ZrPdGe in P6̄2m, no. 189
functional: MACE-MPA-0 (machine-learned potential)
C44: 103.0 GPa
VRH Poisson's ratio: 0.290
polycrystalline longitudinal sound velocity: 5.205 km/s
polycrystalline transverse sound velocity: 2.830 km/s
Debye temperature from elastic constants: 362.8 K

SrCuSeF in P4/nmm, +2% uniaxial strain along [110]
functional: AM05
volume: 17.8 Å^3/atom
expt.: unstrained SrCuSeF (P4/nmm): volume 18.25 Å³/atom (diffraction)

NiCu₂Al in P4/mmm, no. 123
functional: DFT-LDA
volume: 11.1 Å^3/atom

CaZn2PBr3 in Pm
functional: DD-PBE0
calculated electronic band gap: 3.37 eV

In4AsSb3 in Pmm2
functional: r2SCAN meta-GGA
calculated electronic band gap: 0.00 eV

MgZn₂O₃ in P3m1, no. 156, ε_biax = +3% in the (0001) plane
functional: GGA-PBEsol
calculated electronic band gap: 1.16 eV
expt.: MgZn2O3 (alloy, P63mc): band gap 3.99 eV (film, optical transmission)

CaAg2Ge2 in Fmmm
functional: HSE06 hybrid DFT
calculated electronic band gap: 0.00 eV

BaCrNiAs₂ in I4̄m2, no. 119, ε_biax = +3.6% in the (100) plane
functional: HSE06 hybrid DFT
remark: doubtful
density of states within about 0.2 eV of the Fermi energy: 0.199 states/eV per atom
spin polarisation near the Fermi level: 99.59 %
largest local spin magnetic moment μ_spin: 3.400 Bohr magnetons